Experiment gives unstrained ZnS (8-layer polytype, P63mc) a volume of 19.71 Å³/atom (diffraction). PET-MAD-S 1.6 (machine-learned potential) gives 18R-zinc sulphide (-1% uniaxial deformation along [0001]) a volume of 19.5 Å³/atom.
Experiment gives unstrained SiO2 (P3221) a volume of 12.57 Å³/atom (diffraction). non-SCC DFTB (tight binding) predicts that α-quartz SiO2 in P3221 (+1.5% uniaxial strain along [0001]) has a volume of 12.5 Å³/atom.